Cs4SnS4 (P-43m)
functional: mBJ
computed band gap: 3.44 eV

Mg3O4Zn (R-3m)
functional: rigid-ion Morse (force field)
atomic volume: 9.4 Å^3/atom

AlO4Ta (Cmmm), +1% biaxial strain in the (100) plane
functional: GLLB-SC
computed lowest direct band-gap energy E_dir: 4.205 eV

alpha-Ge3N4
functional: DFT-PBE
remark: doubtful
directional harmonic mean hole mass ⟨1/m_h*⟩⁻¹: 1.374 m_0

MgZnO2 (Pmn21), +1.6% biaxial strain in the (001) plane
functional: PET-OMat-S (machine-learned potential)
atomic volume: 12.5 Å^3/atom

Nd2AlGaO6 (R-3), +3% biaxial strain in the (0001) plane
functional: PW91
mean density of states in a window of roughly ±0.2 eV centred on E_F: 3.161 states/eV per atom
degree of spin polarisation around E_F: 100 %
largest local spin magnetic moment μ_spin: 3.006 μ_B

cubic perovskite AgO3Ta
functional: DFT (LDA)
atomic volume: 12.0 Å^3/atom
experiment: AgO3Ta (R3c): volume = 12.10 Å³/atom (diffraction)

S3SeSn2 (P3m1), +2.25% shear strain between [11-20] and [1-100]
functional: GW (G0W0 from PBE)
computed band gap: 1.00 eV

vacancy-ordered double perovskite Cl6Cs2Te (Fm-3m), at 1 GPa
functional: r2SCANh
computed lowest direct band-gap energy E_dir: 3.551 eV

Ba2IrO6V (Fm-3m)
functional: DFT-r2SCAN
largest local spin magnetic moment μ_spin: 0.000 μ_B

HfS2Se2Ta (P-6m2), on the lattice of TaMoS2Se2
functional: DFT (LDA)
mean density of states in a window of roughly ±0.2 eV centred on E_F: 0.605 states/eV per atom

HfN2Ti (P4/mmm), at 4 GPa
functional: PET-OMat-S (machine-learned potential)
lowest zone-center optical phonon frequency (negative if imaginary): 196.4 cm⁻¹

α-Ta2C (P-3m1)
functional: DFT-PBEsol
lowest zone-center optical phonon frequency (negative if imaginary): 129.1 cm⁻¹

Al3Rh (Pm-3m), -2% uniaxial strain along [111]
functional: PET-OMat-S (machine-learned potential)
remark: without LO-TO splitting
top zone-centre optical mode: 366 cm⁻¹

Ti8Si7Ge (P2/m), -1.2% uniaxial strain along [100]
functional: DFT-PBE
mean density of states in a window of roughly ±0.4 eV centred on E_F: 0.603 states/eV per atom
longitudinal stress in uniaxial tension (+) or compression (−): -0.870 GPa

Cr2MnO4 (Fd-3m), on the lattice of CuCr2O4
functional: HSEsol
computed band gap: 3.39 eV
experiment: unstrained Cr2MnO4 (Fd-3m): band gap = 2.5 eV (single crystal, 10 K, optical conductivity onset from reflectivity)